stannite-type Cu2Se4SnZn by B3LYP → calculated band-gap energy 0.78 eV [measured: Cu2Se4SnZn (tetragonal (kesterite or stannite), I-4): band gap 0.95 eV (300 K, spectroscopic ellipsometry)]
EuO (Fm-3m) by r2SCAN+D4 → calculated band-gap energy 0.00 eV [measured: band gap 1.12 eV (rocksalt, 298 K)]
Bi2Cl3Cs3I6 (P-3m1), on the r2SCAN+rVV10 structure by HLE17 → calculated band-gap energy 2.55 eV [measured: optical gap 2.07 eV]
In2Li2Se6Si (Cc), on the r2SCAN+rVV10 structure by evGW0 → calculated band-gap energy 3.16 eV [measured: band gap 2.54 eV (powder)]
B2 ClCs by DFT-HSE06 → calculated band-gap energy 6.41 eV [measured: band gap 8.3 eV]
CsO6ScSe2 (Pnma) by optB86b-vdW → calculated band-gap energy 4.22 eV [measured: optical gap 5.2 eV (298 K, UV-vis diffuse reflectance)]
Ag5IO6 (R-3c) by DFT-HSE06 → calculated band-gap energy 1.12 eV [measured: band gap 1.4 eV (optical)]
STl2 (R3), on the r2SCAN+rVV10 structure by HSE06 with spin-orbit coupling → calculated band-gap energy 1.20 eV [measured: band gap 1.12 eV (anti-CdI2-type superstructure, optical absorption)]